Relaxed structures from a DFT study of HfS2 (P-3m1) with V on 11.1% of the Hf sites (1.7×10²¹ cm⁻³); bulk layered crystal, periodic array of neutral dopants, at the undoped r2SCAN+rVV10 lattice

They can include metastable forms, forms that only their symmetry keeps from distorting, and reference structures, such as a clean host or a free molecule. Many lattices were held, and may come from another functional.

A doped cell (Hf8VS18, net moment 1 μB), relaxed in r2SCAN+rVV10 on the undoped crystal's lattice:
{"group": "R-3m", "cell": {"a": 10.891, "c": 17.64}, "sites": [["Hf", "6c", 0, 0, 0.332], ["Hf", "18f", 0, 0.3304, 0], ["S", "18h", 0.1062, 0.2123, 0.921], ["S", "18h", 0.1099, 0.5549, 0.9188], ["S", "18h", 0.1111, 0.2222, 0.5859], ["V", "3a", 0, 0, 0]]}
